First-principles data

MgCdSe2(11-20) slab (P3m1, no. 156), film thickness 6.5 Å | HSE06@PBE | ionization potential (IP) 6.58 eV
TaSe2 (C2/m, no. 12), two-dimensional crystal, 1-layer | SevenNet-0 (machine-learned potential) (remark: doubtful: it includes the strain energy of another functional's geometry) | ΔEf -0.80 eV per atom
cubic SrTiO3 (Pm-3m), neutral Sr vacancy, 40-atom cell | RPBE | theoretical max. energy gap near EF 2.009 eV | theoretical electronic gap between occupied and empty levels 0.000 eV; vs observed: undoped SrTiO3 (Pm-3m): band gap 3.2 eV (powder, photoelectrochemical photocurrent spectrum)
B20 MnSi (P213), (001) surface, 6.7 Å film | r2SCAN | net magnetization 1.11 μB/atom
CuPt-ordered GaAlAs2(11-20) slab, film thickness 6.1 Å | PET-OMAD-S+D3(BJ) (machine-learned potential) | γ_surf 1.01 J/m²
SrGeMoO6 (P312), (11-20) surface, 10.3 Å film | HSE06@PBE | theoretical minimum direct band gap 4.144 eV
TaNbSe2S2I4, two-dimensional crystal | PBE0@PBE | EA 2.87 eV
ScAuGe (P6_3mc, no. 186), neutral vacancy on the scandium sublattice, supercell size: 36 atoms | LDA | mean density of states in a window of roughly ±0.4 eV centred on EF 0.262 states/eV per atom
B20 AuBe(001) slab, film thickness 7.0 Å | PBE | mean density of states in a window of roughly ±0.2 eV centred on EF 0.250 states/eV per atom
TiSi (Fm-3m), (110) surface, 8.9 Å film | PBE (remark: doubtful: it includes the strain energy of another functional's geometry) | γ_surf 1.98 J/m²
InAlN2 (Cm, no. 8), substitutional cadmium impurity at the aluminum site (site 3 of 3), doped with 16.7% cadmium | r²SCAN+rVV10 | net magnetic moment of the simulation cell (spin only) 1 μB | max. atomic spin moment ms 0.205 μB
Ba2SrCaTi4O12 (I4/mmm) | PBE | ΔEf -3.10 eV per atom